{"compound": "Na6S2Se", "space_group": "I4/mmm", "method": "r2SCAN", "remark": "doubtful", "hole effective mass m_h* harmonically averaged over directions [m0]": 1.846}
{"compound": "LaCuAl2Ga", "space_group": "I4mm", "system": "+1.5% biaxial strain in the (001) plane", "method": "r2SCAN+SOC", "D(E) averaged from about 0.2 eV below to about 0.2 eV above E_F [states/eV per atom]": 0.283, "ΔE vs. the undeformed cell [meV/atom]": 3.487, "avg. in-plane stress (+ = tension) [GPa]": 1.955}
{"compound": "A-type lutetia", "space_group": "P-3m1", "lab value": "Lu2O3 (Ia-3): electronic permittivity 4, refractive index 1.91 (ceramic)", "method": "r2SCAN", "average ε_∞": 4.227, "mean long-wavelength refractive index": 2.056, "signed birefringence (n_ε − n_ω)": -0.046}
{"compound": "magnesium arsenide MgAs2", "space_group": "I4122", "method": "r2SCAN", "hole effective mass m_h* harmonically averaged over directions [m0]": 0.325}
{"compound": "hafnium gallium carbide Hf2GaC", "space_group": "R-3m", "method": "r2SCAN", "e-ph resistivity at 300 K (I ∥ ab) [micro-ohm cm]": 13.60, "c-axis resistivity due to electron-phonon scattering at 300 K [micro-ohm cm]": 44.69, "dimensionless electron–phonon coupling λ_el-ph": 0.317, "electronic MFP λ_e (T = 300 K) [nm]": 9.988}
{"compound": "Au10InSn intermetallic", "space_group": "C2/m", "method": "optB88-vdW", "remark": "doubtful: it includes the strain energy of another functional's geometry", "heat of formation [eV per atom]": -0.04}
{"compound": "Na2Li2CaP2", "space_group": "R-3m", "method": "HSE06", "calculated E_g [eV]": 1.91}
{"compound": "Cs2KH6N3", "space_group": "Cm", "method": "PET-OMat-S (machine-learned potential)", "average volume per atom [A^3/atom]": 18.2}
{"compound": "ordered Sn0.5Ge1.5C", "space_group": "Cm", "system": "at 8 gigapascals", "method": "SevenNet-0 (machine-learned potential)", "remark": "doubtful: it relaxed to a cell whose proportions differ from the given one's by over 8%; without LO-TO splitting", "highest optical phonon frequency at Γ [1/cm]": 1071}
{"compound": "alpha-rhombohedral boron", "system": "at 7.5 gigapascals", "lab value": "B (phase not stated) at ambient pressure: band gap 1.56 eV", "method": "DD-RSH-CAM", "calculated E_g [eV]": 1.94}
{"compound": "KHfF5", "space_group": "Immm", "method": "PBEsol", "θ_D^el [K]": 227.5}
{"compound": "3R-niobium diselenide", "system": "biaxial ε_∥ = -1%, (0001) plane", "lab value": "unstrained NbSe2 (P63/mmc): band gap 0 eV (a metal, no gap)", "method": "HSE12s", "calculated E_g [eV]": 0.00}
{"compound": "SrMg3Cd2 intermetallic", "space_group": "P6/mmm", "method": "PET-OMat-S (machine-learned potential)", "isotropic shear modulus μ (Hill approximation) [GPa]": 15.46, "VRH-averaged elastic modulus E [GPa]": 40.07, "elastic stiffness coefficient c11 [GPa]": 46.34, "elastic stiffness coefficient c12 [GPa]": 23.32, "elastic stiffness coefficient c13 [GPa]": 23.84, "elastic stiffness coefficient c33 [GPa]": 62.97}
{"compound": "GaSc3N3As", "space_group": "P3m1", "method": "PBEsol", "remark": "without LO-TO splitting", "highest optical phonon frequency at Γ [1/cm]": 617}
{"compound": "strontium hafnium zirconium phosphide Sr2HfZrP4", "space_group": "P2/m", "method": "r2SCAN", "D(E) averaged from about 0.2 eV below to about 0.2 eV above E_F [states/eV per atom]": 0.098, "isotropic shear modulus μ (Hill approximation) [GPa]": 55.89, "VRH-averaged elastic modulus E [GPa]": 136.6, "ν (Hill average)": 0.222, "longitudinal acoustic velocity (polycrystalline average) [km/s]": 5.512, "polycrystalline transverse sound velocity [km/s]": 3.294}
{"compound": "TiNb5 intermetallic", "space_group": "Cmmm", "system": "at 7.5 gigapascals", "method": "HLE17", "D(E) averaged from about 0.2 eV below to about 0.2 eV above E_F [states/eV per atom]": 1.639}